DFT results

[r2SCAN+U] TaMnO₃F (space group No. 4): maximum local moment m_max = 4.15 Bohr magnetons, saturation magnetisation μ_0M_s = 0.00 T, magnetic energy difference ΔE = E_other − EFM (lowest-energy other order) = -15 meV per magnetic atom
[GGA-PBE] perovskite NiKF₃: maximum local moment m_max = 1.56 Bohr magnetons, saturation magnetisation μ_0M_s = 0.00 T, magnetic energy difference ΔE = E_other − EFM (lowest-energy other order) = -187.4 meV per magnetic atom [measured: ordered moment = 2.2 μB (cubic, for Ni, 4.2 K)]
[r2SCAN+U+rVV10] Al₂VO₆H₃ (space group No. 19) (remark: the magnetic order is undecided): maximum local moment m_max = 1.53 Bohr magnetons, saturation magnetisation μ_0M_s = 0.00 T, magnetic energy difference ΔE = E_other − EFM (lowest-energy other order) = -1 meV per magnetic atom
[r²SCAN] In₃ZnCo₂Sc₃ (space group No. 174) (remark: the magnetic order is undecided): maximum local moment m_max = 1.13 Bohr magnetons, saturation magnetisation μ_0M_s = 0.05 T, abs(P(EF)) = 20 %, magnetic energy difference ΔE = E_other − EFM (lowest-energy other order) = -9 meV per magnetic atom
[r²SCAN] Co₂BeCs₂Se₄ (space group No. 134): maximum local moment m_max = 2.28 Bohr magnetons, saturation magnetisation μ_0M_s = 0.00 T, magnetic energy difference ΔE = E_other − EFM (lowest-energy other order) = -113 meV per magnetic atom
[r2SCAN+U] CsFeGe2O6 (space group P1): maximum local moment m_max = 3.81 Bohr magnetons, saturation magnetisation μ_0M_s = 0.00 T, magnetic energy difference ΔE = E_other − EFM (lowest-energy other order) = -7 meV per magnetic atom
[r²SCAN] Rh₂MnTi (space group No. 123): maximum local moment m_max = 3.97 Bohr magnetons, saturation magnetisation μ_0M_s = 0.99 T, abs(P(EF)) = 26 %, magnetic energy difference ΔE = E_other − EFM (lowest-energy other order) = 14 meV per magnetic atom
[r2SCAN+U] CoO (space group No. 194): maximum local moment m_max = 2.58 Bohr magnetons, saturation magnetisation μ_0M_s = 0.00 T, magnetic energy difference ΔE = E_other − EFM (lowest-energy other order) = -65 meV per magnetic atom [measured: CoO (rock salt, Fm-3m): ordered moment = 3.8 μB (for Co)]
[r²SCAN] SrNi2PtO6 (space group C2): maximum local moment m_max = 1.61 Bohr magnetons, saturation magnetisation μ_0M_s = 0.00 T, magnetic energy difference ΔE = E_other − EFM (lowest-energy other order) = -3 meV per magnetic atom
[HSE06] monoclinic NiYO₃: maximum local moment m_max = 1.62 Bohr magnetons, saturation magnetisation μ_0M_s = 0.22 T [measured: ordered moment = 0.7 μB (monoclinic distorted perovskite, insulating state, powder, for Ni)]
[r²SCAN] Cu3NiS4 (space group P-43m) (remark: the magnetic order is undecided): maximum local moment m_max = 0.80 Bohr magnetons, saturation magnetisation μ_0M_s = 0.00 T, abs(P(EF)) = 0.0 %, magnetic energy difference ΔE = E_other − EFM (lowest-energy other order) = -0.7 meV per magnetic atom
[r2SCAN+U] K2V3O5 (space group Cm): maximum local moment m_max = 1.81 Bohr magnetons, saturation magnetisation μ_0M_s = 0.00 T, abs(P(EF)) = 0.0 %, magnetic energy difference ΔE = E_other − EFM (lowest-energy other order) = -68 meV per magnetic atom
[GGA-PBE] MnGdNaF₆ (space group No. 143): maximum local moment m_max = 6.82 Bohr magnetons, saturation magnetisation μ_0M_s = 0.00 T, magnetic energy difference ΔE = E_other − EFM (lowest-energy other order) = -2 meV per magnetic atom
[r2SCAN+U] RuCoO₃ (space group No. 148): maximum local moment m_max = 2.47 Bohr magnetons, saturation magnetisation μ_0M_s = 0.22 T, abs(P(EF)) = 100 %, magnetic energy difference ΔE = E_other − EFM (lowest-energy other order) = -111 meV per magnetic atom
[r²SCAN] Na2Mn3S4 (space group C222): maximum local moment m_max = 4.12 Bohr magnetons, saturation magnetisation μ_0M_s = 0.00 T, magnetic energy difference ΔE = E_other − EFM (lowest-energy other order) = -270 meV per magnetic atom
[r2SCAN+U] FeOF (space group C2): maximum local moment m_max = 3.98 Bohr magnetons, saturation magnetisation μ_0M_s = 0.00 T, magnetic energy difference ΔE = E_other − EFM (lowest-energy other order) = -192 meV per magnetic atom [measured: FeOF (P42/mnm): ordered moment = 4.8 μB (for Fe, 4.2 K)]